Er7Ni2Te2 (Imm2): calculated and measured properties

Volume. In the lab it is 25.26 Å³/atom (110 K, diffraction). Calculations give 24.92 Å³/atom with r2SCAN+rVV10, 25.65 Å³/atom with PBE and 25.34 Å³/atom with r2SCAN.